C5H2Cl2N4 (P212121): theory against experiment

Volume: expt.: 13.51 Å³/atom (120 K, diffraction) | calculated: r²SCAN+rVV10 13.11 Å³/atom